We ran WC on tetragonal CsLiZnSe2 in I-4m2, #119 and found that its mh* (harmonic average over directions) is 0.527 m0. When TaWCN in Pmn21 is calculated with DFT (PBEsol), the volume per atom is 10 Å³ per atom. In the lab, BCl (P42/nmc) at ambient pressure shows a highest zone-centre phonon of 1302 cm⁻¹ (Raman and infrared spectroscopy). When tetragonal BCl in P4_2/nmc, #137 (at 2 GPa) is calculated with rVV10 (remark: without LO-TO splitting), the maximum zone-center phonon frequency (no LO-TO splitting) is 1358 cm^-1. When cristobalite-type PNO in I2_12_12_1, #24 (-0.8% uniaxial strain along [100]) is calculated with HSE06 hybrid DFT, the calculated lowest direct band-gap energy E_dir is 7.232 eV. In the lab, InVO4 (Cmcm) shows a volume of 13.53 Å³/atom (diffraction). When tetragonal InVO4 in I4_1/a, #88 is calculated with AM05+U, the volume per atom is 11 Å³ per atom. We ran PBEsol+DMFT on tetragonal Pt2PdCu3 in P4/mmm, #123 and found that its calculated band gap Eg is 0.0 eV. We ran HSE06 hybrid DFT on tetragonal Zr2Ti2PbSn in I4mm, #107 and found that its volume per atom is 21 Å³ per atom. We ran MACE-MPA-0 (machine-learned potential) on trigonal MgZn5Te6 in P3m1, #156 and found that its formation energy from the elements is -0.6 eV/atom. When trigonal PdAg2 in P-3m1, #164 (on the lattice of PdZn2) is calculated with HSE06 hybrid DFT (remark: without LO-TO splitting), the maximum zone-center phonon frequency (no LO-TO splitting) is 249 cm^-1. We ran vdW-DF-cx on orthorhombic La2Ru2Zn in Immm, #71 and found that its average DOS within approximately ±0.2 eV of the Fermi level is 0.633 states/eV per atom. We ran r²SCAN+rVV10 on monoclinic Zr3Te4Se2 in Cm, #8 and found that its formation energy from the elements is -1.2 eV/atom. When orthorhombic Pb2Sb2O4BrCl in Amm2, #38 (-0.8% uniaxial strain along [001]) is calculated with r2SCAN meta-GGA, the volume per atom is 19 Å³ per atom. When In2TiO5 in Cmcm is calculated with DFT (PBEsol), the calculated band gap Eg is 2.6 eV. We ran LDA (VWN) on CsLi2Sb in Pmmn (remark: doubtful) and found that its mh* (harmonic average over directions) is 0.337 m0. When rhombohedral GaAl3Sb3As in R3m, #160 is calculated with MACE-MPA-0 (machine-learned potential), the C44 is 22.90 GPa, the Voigt-Reuss-Hill Poisson ratio ν_VRH is 0.294, the empirical Vickers hardness estimate is 3.951 GPa, the longitudinal sound velocity vl (polycrystalline) is 4.532 km s⁻¹, the transverse wave speed cT in a polycrystalline solid is 2.448 km s⁻¹ and the Debye characteristic temperature from elastic data is 267.6 K. When Fe2Ni3Pt in P4/mmm is calculated with DFT (PBEsol), the C13 is 181.3 GPa, the C33 is 299.3 GPa, the C44 is 127.9 GPa, the maximum local spin moment is 2.700 μ_B, the Voigt-Reuss-Hill Poisson ratio ν_VRH is 0.311 and the longitudinal sound velocity vl (polycrystalline) is 5.562 km s⁻¹.